crystal & space group & system & functional & remark & result & experimental value \\
\hline
Li₂InAlSe₄ & I-4 & - & MACE-MPA-0 (machine-learned potential) & - & elastic constant C44 25.84 GPa; ν (Hill average) 0.274; aggregate compressional wave velocity VP 3.792 km/s; shear sound speed (polycrystalline) 2.116 km/s; Debye temperature from elastic constants 238.9 K & - \\
kotulskite (PdTe) & P63/mmc & -1.2% biaxial strain in the (10-10) plane & DFT (LDA) & - & average volume per atom 20.5 Å³ per atom & unstrained PdTe (P63/mmc): volume 21.17 Å³/atom (diffraction) \\
CsRbAuP & P2₁/m & - & AK13 & - & hole eff. mass (directional harmonic avg.) 1.822 m0 & - \\
Nb₆Pt₃Cu₂Ni & C2/m & - & DFT (r2SCAN) & - & calculated band gap Eg 0.00 eV & - \\
CsScGeBr6 & P312 & +1.5% shear strain between [11-20] and [0001] & DFT (PBEsol) & - & lowest zone-center optical phonon frequency (negative if imaginary) 21.94 1/cm; mean high-frequency relative permittivity 3.680; long-wavelength refractive index n∞ averaged over polarisation directions 1.918 & - \\
NbRh2Zn & I4/mmm & - & PET-OMAD-S (machine-learned potential) & - & elastic constant C44 106.3 GPa; ν (Hill average) 0.331; aggregate compressional wave velocity VP 5.522 km/s; shear sound speed (polycrystalline) 2.774 km/s; Debye temperature from elastic constants 381.4 K & - \\
Bi2Sn2O7 & C2/m & at 12 GPa & DFT (PBEsol) & - & lowest zone-center optical phonon frequency (negative if imaginary) 51.68 1/cm; mean high-frequency relative permittivity 6.130; long-wavelength refractive index n∞ averaged over polarisation directions 2.476 & - \\
Mn₃Al & Fm-3m & - & hybrid DFT (HSE06) & not the ground state; doubtful & magnetization M 1.59 μB/atom & - \\